Simulation summary

Formula; Space group; Case; Theory; Calculated energy band gap [eV]; experimental value
Ca₂O₇V₂; #2; -; HSE06; 4.55; band gap = 2.67 eV (powder, UV-visible absorption edge)
beta-O₃Te; -; -0.8% axial strain in the [0001] direction; HSE06; 2.97; unstrained O3Te (R-3c): optical gap = 3.1 eV (at an unstated temperature, by diffuse reflectance)
Cd₂PbSSe₂; #164; -; TM; 0.40; -
L10 NiPd; P4/mmm; -; r2SCAN; 0.00; -